Computed values

Crystal	Space group	System	Theory	Result	experiment
tetragonal MoNb₃W₄	P4/mmm, #123	-	DFT-PBEsol	second-order elastic constant C33 440.5 GPa; second-order elastic constant C44 88.80 GPa; Poisson's ratio from the Hill-averaged bulk and shear moduli 0.323; longitudinal sound speed in the polycrystalline material 5.336 km/s; transverse sound velocity v_t of the polycrystalline aggregate 2.729 km/s; θ_D^el 359.5 K	-
monoclinic ordered In₀.₇₅Ga₀.₂₅P₀.₅Sb₀.₅	C2, #5	+3% isotropic strain within the (100) plane	MACE-MPA-0 (machine-learned potential)	lowest optical phonon frequency at Γ (imaginary shown as negative) 54.59 1/cm	-
orthorhombic ordered Ta₀.₅Nb₀.₅Bi	Pmm2, #25	ε_biax = +2% in the (010) plane, all other strains zero	DFT-PBEsol	lowest optical phonon frequency at Γ (imaginary shown as negative) 38.15 1/cm	-
orthorhombic Mo₂N	Pmmn, #59	-	DFT-r2SCAN	atomic volume 12.0 A^3/atom	Mo2N (I41/amd): volume = 11.76 Å³/atom (diffraction)